Simulation summary

Q: What does r2SCAN0 give for hexagonal close-packed Tm?
A: The atomic volume is 31 Å³/atom.
In the lab, it shows a volume of 30.27 Å³/atom (diffraction).